Simulation summary

ScAgAlSn [Pmmm] | OFR2 | atomic volume 19.0 A^3/atom
orthorhombic Cs1 Mg1 Na1 Pb1 [Ama2, No. 40], uniaxially strained by -0.75% along [001] | PBEsol | atomic volume 39.6 A^3/atom
monoclinic Rh1 Sn1 Te1 [P2_1/c, No. 14], -3% biaxial strain parallel to (010) | PBEsol | atomic volume 21.1 A^3/atom
monoclinic C4 Nb1 W2 Zr1 [C2/m, No. 12] | PBEsol | atomic volume 11.0 A^3/atom
trigonal Pt1 Se6 Sn1 Ti1 [P3m1, No. 156] | rev-vdW-DF2 | atomic volume 23.0 A^3/atom
La2YO2 [I4/mmm], +3.6% uniaxial strain along [100] | PBEsol | atomic volume 28.3 A^3/atom
Ca3SiO [Imma] | MACE-MPA-0 (machine-learned potential) | atomic volume 21.5 A^3/atom [measured: Ca3SiO (Pnma): volume = 20.98 Å³/atom (diffraction)]
tetragonal Au1 La3 N3 [P4/mmm, No. 123] | PET-OMAD-S (machine-learned potential) | atomic volume 18.4 A^3/atom